We ran BEEF-vdW on antifluorite beryllium carbide and found that its a is 4.328 Å. Experiment gives Be2C (Fm-3m) a = 4.339 Å (cubic).
We ran revPBE+D3 on MgO (magnesium oxide) and found that its a is 4.197 Å. In experiments on it, a = 4.21 Å (face-centered cubic, single crystal).
We ran optB88-vdW on antifluorite sodium oxide and found that its a is 5.532 Å. Experiment gives Na2O (Fm-3m) a = 5.55 Å (fluorite, X-ray diffraction).
When SmAlO3 [Pnma] is calculated with r2SCAN+D3, the a is 5.268 Å, the b is 7.443 Å and the unit cell dimension c is 5.271 Å. In experiments on it, a = 5.29, b = 7.474, c = 5.291 Å (diffraction, on the paper's own axes).
When RbSn2Br5 [No. 140] is calculated with r2SCAN+D4, the a is 8.500 Å and the unit cell dimension c is 14.853 Å. In experiments on it, a = 8.433, c = 14.735 Å (tetragonal, (NH4)Pb2Br5 type, 295 K, neutron powder diffraction).
When orthorhombic bismuth tungstate [No. 29] is calculated with HSEsol, the a is 5.416 Å, the b is 16.453 Å and the unit cell dimension c is 5.440 Å. When Bi2WO6 (Pca21) is measured, a = 5.434, b = 16.426, c = 5.456 Å (powder XRD, on the paper's own axes).
We ran revPBE+D3 on KCl (potassium chloride) and found that its a is 6.323 Å. Experimentally, it has a = 6.28 Å (298 K, x-ray diffraction).
We ran r2SCAN0 on K2EuSiSe5 [No. 14] and found that its a is 11.729 Å, its b is 9.908 Å, its unit cell dimension c is 8.950 Å and its angle between the a and c axes is 91.61 deg.